{"compound": "Al2TeSe", "space_group": "P-6m2", "method": "DFT (LDA)", "heat of formation [eV atom⁻¹]": -0.51}
{"compound": "GeBi2Te4", "space_group": "R3m", "system": "atomically thin sheet, 1-layer-thick film", "method": "PET-OMat-S (machine-learned potential)", "remark": "doubtful: it includes the strain energy of another functional's geometry", "heat of formation [eV atom⁻¹]": -0.15}
{"compound": "ferroelectric LiTaO3(11-20)", "system": "5.1 Å thick film", "method": "DFT-PBE", "remark": "doubtful: it includes the strain energy of another functional's geometry", "E_surf [J/m2]": 0.98}
{"compound": "Ni3Sn4(001)", "space_group": "C2/m", "system": "5.1 Å thick film", "method": "DFT (r2SCAN)", "remark": "doubtful: it includes the strain energy of another functional's geometry", "E_surf [J/m2]": 0.92}
{"compound": "Fe2Co2Ni3Pt", "space_group": "I4mm", "method": "PET-OMat-S (machine-learned potential)", "B0 [GPa]": 176}
{"compound": "scheelite-type AgReO4(001)", "system": "5.8 Å thick film", "method": "DFT (r2SCAN)", "electron affinity [eV]": 4.90}
{"compound": "Mg3SSe2(11-20)", "space_group": "P3m1", "system": "8.3 Å thick film", "method": "DFT-PBEsol", "valence band maximum below the vacuum level [eV]": 6.31}
{"compound": "CoAlO3", "space_group": "R-3", "system": "(0001) surface, 8.6 Å film", "method": "DFT (LDA)", "electron affinity [eV]": 5.25}
{"compound": "Nb2CN(10-10)", "space_group": "R-3m", "system": "5.4 Å thick film", "method": "DFT-PBE", "workfunction [eV]": 4.29}
{"compound": "BiGaTa2Se8", "space_group": "P2", "system": "atomically thin sheet, 1-layer-thick film", "method": "PBE+D3(BJ)", "mean nearest-neighbour (NN) spacing [Å]": 2.545, "thickness t measured between outermost atomic centres [Å]": 3.231, "a [Å]": 6.364, "lattice parameter b [Å]": 7.934}
{"compound": "TaNbO5", "space_group": "P-1", "method": "WC", "direction-averaged hole mass mh (harmonic mean) [mₑ]": 3.972}
{"compound": "1T-SnSe2", "system": "point defect In(Sn), sublattice concentration 1/9", "method": "PBEsol0", "remark": "doubtful", "net spin magnetization integrated over the cell [μ_B]": 1}
{"compound": "FeNiP4(110)", "space_group": "P2/m", "system": "5.0 Å thick film", "method": "DFT-PBEsol", "remark": "doubtful", "density of states N(E) averaged over approximately EF ± 0.2 eV [states/eV per atom]": 0.415}
{"compound": "LiSi2N3(110)", "space_group": "Cmc21", "system": "13.7 Å thick film", "method": "PBE+D3", "calculated bandgap [eV]": 3.71, "experiment": "bulk LiSi2N3 (Cmc21): optical gap = 6.4 eV (the energy of exciton creation, at an unstated temperature, by diffuse reflectance)"}
{"compound": "MgP2TiS6", "space_group": "C2", "method": "PBE+rVV10L", "remark": "not the ground state", "electronic DOS g(EF) [states/eV per atom]": 0.413, "spin polarization ratio near the Fermi energy [%]": 51.84, "largest local spin magnetic moment μ_spin [μ_B]": 1.173}
{"compound": "gamma-P3N5(100)", "space_group": "Imm2", "system": "5.2 Å thick film", "method": "PBE+D4", "electron affinity [eV]": 5.31}